Computed values

trigonal Mg2HgZnS4 (P3m1, #156), neutral interstitial fluorine atom (F_{i}), 32-atom host supercell by PBEsol+D3 → calculated widest gap near the Fermi level 1.385 eV, calculated gap between filled and empty levels 0.000 eV
SrTiP2O8 (C2/c), Cl substituting for O (site 4 of 4), 6.25% Cl by B3LYP (remark: doubtful) → calculated widest gap near the Fermi level 2.002 eV, calculated gap between filled and empty levels 2.002 eV [experiment: undoped SrTiP2O8 (phase not stated): optical gap 3.6 eV (UV absorption edge, UV-Vis absorption)]
monoclinic RbAlS2 (C2, #5) by revPBE0 → calculated widest gap near the Fermi level 5.208 eV, calculated gap between filled and empty levels 5.208 eV
Rb3ZnH5 (I4/mcm) by vdW-DF-C09 → calculated widest gap near the Fermi level 3.223 eV, calculated gap between filled and empty levels 3.223 eV
monoclinic In7GaSe7S (Pm, #6), neutral indium vacancy defect (Vac_{In}) (site 6 of 7), 32-atom host supercell by HSE06+D3(BJ) → calculated widest gap near the Fermi level 1.287 eV, calculated gap between filled and empty levels 0.000 eV
Pb3SSe2 (P-1), neutral Pb vacancy (site 1 of 4), 24-atom cell by DFT-HSE06 → calculated widest gap near the Fermi level 0.919 eV, calculated gap between filled and empty levels 0.000 eV
monoclinic GaAl4B3N8 (Cm, #8), neutral nitrogen vacancy defect (Vac_{N}) (site 3 of 8), 32-atom host supercell by DFT-HSE06 → calculated widest gap near the Fermi level 2.559 eV, calculated gap between filled and empty levels 1.262 eV, net spin moment of the cell 1 μB, largest spin moment on one atom 0.054 μB
benitoite-type BaSi4O9, lithium substitutional on silicon (Li_{Si}) (6-fold site), 1-in-8 replacement by HSE12s → calculated widest gap near the Fermi level 4.830 eV, calculated gap between filled and empty levels 0.000 eV, net spin moment of the cell 3 μB, largest spin moment on one atom 0.413 μB
monoclinic Cs2Na3LiAs2 (Pm, #6), neutral cesium vacancy defect (Vac_{Cs}) (site 2 of 2), 32-atom host supercell by DD-r²SCANH → calculated widest gap near the Fermi level 0.807 eV, largest spin moment on one atom 0.109 μB
tetragonal ordered Mg0.5Zn0.5O (P-4m2, #115), neutral antisite zinc on the magnesium sublattice (Zn_{Mg}), 32-atom host supercell by HISS → calculated widest gap near the Fermi level 4.269 eV, calculated gap between filled and empty levels 4.269 eV [experiment: Mg0.5Zn0.5O (alloy): band gap 4.5 eV (film, metastable solid solution)]
t-ZrO2, manganese substitutional on zirconium (Mn_{Zr}), 1-in-8 replacement by DFT-HSE06 → calculated widest gap near the Fermi level 3.471 eV, calculated gap between filled and empty levels 3.471 eV, net spin moment of the cell 3 μB, largest spin moment on one atom 2.813 μB [experiment: undoped ZrO2 (tetragonal, P42/nmc): band gap 5.8 eV]
rhombohedral Y2Sc2In3N7 (R3m, #160) by DD-RSH-CAM → calculated widest gap near the Fermi level 2.363 eV, calculated gap between filled and empty levels 2.363 eV
orthorhombic CdP2 (Pna2_1, #33), lithium substitutional on phosphorus (Li_{P}) (site 1 of 2), 1-in-16 replacement by DFT-HSE06 → calculated widest gap near the Fermi level 1.514 eV, calculated gap between filled and empty levels 1.514 eV [experiment: undoped CdP2 (P43212): band gap 2.02 eV (single crystal, 293 K)]
rhombohedral Na2SiTeO6 (R3, #146) by r²SCAN+rVV10 → calculated widest gap near the Fermi level 4.224 eV, calculated gap between filled and empty levels 4.224 eV
monoclinic Sn2Ge6Se7Te (Pm, #6) by DFT-HSE06 → calculated widest gap near the Fermi level 1.184 eV, calculated gap between filled and empty levels 1.184 eV
monoclinic KNbO3 (Pm, #6), hafnium substitutional on potassium (Hf_{K}), 1-in-6 replacement by r²SCAN+D3(BJ)-ATM (remark: doubtful: the moment doesn't fit the electron count, so bands are partly filled on this k-mesh) → calculated widest gap near the Fermi level 2.630 eV, calculated gap between filled and empty levels 0.000 eV
orthorhombic ZrTiGe2O8 (Cmm2, #35), palladium substitutional on germanium (Pd_{Ge}) (site 1 of 2), 1-in-4 replacement by evGW@r²SCAN → calculated widest gap near the Fermi level 3.218 eV, calculated gap between filled and empty levels 3.218 eV
MnCrAlO4 (Imma), neutral Cr-on-Al antisite, 28-atom cell by DD-r²SCANH → calculated widest gap near the Fermi level 4.287 eV, calculated gap between filled and empty levels 4.287 eV, net spin moment of the cell 5 μB, largest spin moment on one atom 4.232 μB
monoclinic HfSnPt2Se8 (P2/m, #10), indium substitutional on hafnium (In_{Hf}), 1-in-4 replacement by r²SCAN+rVV10 → calculated widest gap near the Fermi level 0.379 eV, calculated gap between filled and empty levels 0.000 eV
Na3InP2O8 (C2/m) by TASK → calculated widest gap near the Fermi level 5.639 eV, calculated gap between filled and empty levels 5.639 eV
BiNbO4 (P-1) by DSH → calculated widest gap near the Fermi level 4.585 eV, calculated gap between filled and empty levels 4.585 eV [experiment: band gap 3.36 eV (powder, diffuse reflectance)]
LaCu3S3 (R-3), Ti substituting for La, 1 in 4 by DFT-PBEsol (remark: doubtful) → calculated widest gap near the Fermi level 0.376 eV
orthorhombic ordered GaP0.6As0.4 (Imm2, #44) by DD-r²SCANH → calculated widest gap near the Fermi level 2.188 eV, calculated gap between filled and empty levels 2.188 eV [experiment: GaP0.6As0.4 (alloy, F-43m): band gap 2.1 eV (300 K)]
YScTi2O7 (C2), N substituting for O (site 3 of 4), 14.3% N by DFT-PBEsol → calculated widest gap near the Fermi level 2.432 eV, calculated gap between filled and empty levels 0.186 eV
monoclinic ordered In0.625Ga0.375Se (Pm, #6) by HSE06+D3(BJ) → calculated widest gap near the Fermi level 1.191 eV, calculated gap between filled and empty levels 1.191 eV, shear modulus (Hill average) 19.96 GPa, Young's modulus (Hill average) 50.10 GPa, Poisson's ratio (Hill average) 0.255
rhombohedral Zn3Si3WO12 (R3, #146) by DD-PBE0 → calculated widest gap near the Fermi level 7.106 eV, calculated gap between filled and empty levels 7.106 eV
2H-MoS2 (P6_3/mmc, #194) by rVV10 → calculated widest gap near the Fermi level 0.834 eV, calculated gap between filled and empty levels 0.834 eV
scheelite-type SrMoO4 (I41/a), Ru substituting for Sr, 1 in 4 by DFT-PBEsol → calculated widest gap near the Fermi level 0.745 eV, calculated gap between filled and empty levels 0.146 eV
monoclinic CaAl2O4 (P2_1/m, #11), strontium substitutional on calcium (Sr_{Ca}), 1-in-4 replacement by DFT-PBEsol → calculated widest gap near the Fermi level 5.004 eV, calculated gap between filled and empty levels 5.004 eV
cubic LaInF6 (Fm-3m, #225), neutral antisite lanthanum on the indium sublattice (La_{In}), 32-atom host supercell by DFT-HSE06 → calculated widest gap near the Fermi level 8.129 eV, calculated gap between filled and empty levels 8.129 eV
tetragonal Cu2CdO4 (I4_1/a, #88) by r²SCAN+SOC → calculated widest gap near the Fermi level 0.596 eV, calculated gap between filled and empty levels 0.596 eV
monoclinic TaCl4 (C2/m, #12) by HSE06+D3(BJ) → calculated widest gap near the Fermi level 2.123 eV, calculated gap between filled and empty levels 2.123 eV